Simulation summary

compound	space group	case	method	remark	result	experiment
InAl3N4	P3m1	-	DFT (PBEsol)	-	minimum optical phonon frequency ω_min at the Γ point (imaginary modes negative) 93.90 cm-1; orientationally averaged electronic relative permittivity ε_r,∞ 5.382; zero-frequency electronic refractive index (directional average) 2.320	-
zinc-blende GaN	F-43m	-	DFT-LDA	without LO-TO splitting	highest Γ-point phonon frequency 592 cm-1	highest zone-centre phonon 552 cm⁻¹
Ga4SeS3	P3m1	biaxially strained by +0.8% in the (0001) plane	PET-MAD-S 1.6+D3(BJ) (machine-learned potential)	-	total energy per atom referenced to zero strain 1.280 meV/atom; average in-plane stress (σ_xx + σ_yy)/2 (tensile > 0) 1.119 GPa	-
Ba2TiSnO6	Pmm2	biaxially strained by +0.5% in the (010) plane	rigid-ion Morse (force field)	doubtful	total energy per atom referenced to zero strain 0.523 meV/atom; average in-plane stress (σ_xx + σ_yy)/2 (tensile > 0) 1.238 GPa	-
Pb2CGe	Cm	-2% biaxial strain in the (100) plane	DFT-LDA	doubtful	density of states within about 0.4 eV of the Fermi energy 0.314 states/eV per atom	-
L10 NiFe	P4/mmm	biaxially strained by -1.5% in the (100) plane	DFT (PBEsol)	-	minimum optical phonon frequency ω_min at the Γ point (imaginary modes negative) 221.6 cm-1	-
HfSnS3Se	P3m1	-	rev-vdW-DF2	-	directionally averaged hole effective mass (harmonic mean) 0.318 m₀	-
InGaTe2	-	freestanding sheet	PBEsol+D3(BJ)	doubtful	ionization energy 5.1 eV	-
Bi2Sb2Se3Te3	R3m	uniaxially strained by +2% along [11-20]	PET-OMAD-S+D3(BJ) (machine-learned potential)	-	mean atomic volume 28 Å^3/atom	-
SnSiO4	C2/m	-	SevenNet-l3i5 (machine-learned potential)	-	bulk modulus K 184 GPa	-
Mn3AsC	Pm-3m	-	DFT (PBEsol)	not the ground state	calculated bandgap 0.0 eV	-
SnZrS2	R-3m	-	DFT (PBEsol)	-	mean atomic volume 21 Å^3/atom	-
AgNO2	Imm2	-1.2% uniaxial strain along [100]	rVV10	-	minimum optical phonon frequency ω_min at the Γ point (imaginary modes negative) 47.74 cm-1	-
HFeO2	Cmcm	started as C2/m	DFT (PBE)	-	mean atomic volume 9 Å^3/atom	volume 9.26 Å³/atom (diffraction)
Pb2SSe	-	freestanding sheet	DFT (PBE)	doubtful	ionization energy 4.3 eV	-
Mo2TeSe	P3m1	-	PET-OMAD-S (machine-learned potential)	doubtful: it includes the strain energy of another functional's geometry	ΔE_f 0.1 eV per atom	-
ScAlN2	P3m1	under 9 GPa	hybrid DFT (HSE06)	-	calculated minimum direct band gap 4.592 eV	-
PbSnO3	Amm2	-	DFT (PBE)	-	longest Sn–X distance (X = first-shell neighbor) 2.137 Å	-
rhombohedral BaTiO3	R3m	biaxially strained by -1.2% in the (0001) plane	rigid-ion Morse (force field)	doubtful; without LO-TO splitting	highest Γ-point phonon frequency 675 cm-1	unstrained BaTiO3 (R3m): highest zone-centre phonon 522 cm⁻¹ (single crystal, Raman scattering)
chalcopyrite CuInSe2	I-42d	+1% biaxial strain in the (001) plane	DFT (PBE)	-	mean atomic volume 26 Å^3/atom	unstrained CuInSe2 (I-42d): volume 24.29 Å³/atom (diffraction)
wurtzite AlN	P63mc	under 5 GPa	DFT (PBEsol)	-	cell length a 3.092 Å; cell parameter along the c axis 4.944 Å; ρ 3.325 g/cm^3; average nearest-neighbor distance 1.878 Å; shortest N–X distance (X in the first shell) 1.878 Å; longest N–X distance (X = first-shell neighbor) 1.890 Å	AlN (2H, P63mc) at ambient pressure: density 3.26 g/cm³; AlN (wurtzite, P63mc) at ambient pressure: a = 3.112, c = 4.982 Å
TaN	P-62m	-	DFT (r2SCAN)	-	mean atomic volume 11 Å^3/atom	volume 11.34 Å³/atom (diffraction)
Mn4C2AsCl	P-6m2	-	DFT (r2SCAN)	-	magnetic moment 1.4 Bohr magnetons per atom	-
Mg2PtO4	Imma	uniaxially strained by -2.25% along [001]	DFT-LDA	-	cell length a 5.921 Å; b 6.144 Å; cell parameter along the c axis 8.229 Å; ρ 6.828 g/cm^3; average nearest-neighbor distance 1.980 Å; shortest O–X distance (X in the first shell) 1.928 Å	-
Pb3HfTi2O9	Cmmm	-	MACE-MPA-0+D3(BJ) (machine-learned potential)	-	minimum optical phonon frequency ω_min at the Γ point (imaginary modes negative) -168.2 cm-1	-
Cd2Zn3Se4Te	Imm2	biaxially strained by +3% in the (001) plane	r2SCAN+D4	-	mean atomic volume 26 Å^3/atom	-
Sr2HfZrO6	P21/c	+2.4% biaxial strain parallel to (001), zero out-of-plane strain	DFT (r2SCAN)	doubtful	directionally averaged hole effective mass (harmonic mean) 3.715 m₀	-
1T-TiSe2	-	biaxially strained by -1.2% in the (0001) plane	PBE+D3(BJ)	-	mean atomic volume 20 Å^3/atom	unstrained TiSe2 (P-3m1): volume 21.60 Å³/atom (diffraction)
YCoGa5	P4/mmm	under 3 GPa	DFT (r2SCAN)	-	density of states within about 0.2 eV of the Fermi energy 0.241 states/eV per atom	-
InB7N8	Amm2	under 1 GPa	DFT (PBE)	-	calculated minimum direct band gap 1.008 eV	-
GaAl7As8	C2/m	-	DFT (PBEsol)	-	mean atomic volume 18 Å^3/atom	-
BaSrRuO4	I4mm	+2% biaxial strain in the (001) plane	DFT (r2SCAN)	-	density of states within about 0.2 eV of the Fermi energy 0.606 states/eV per atom	-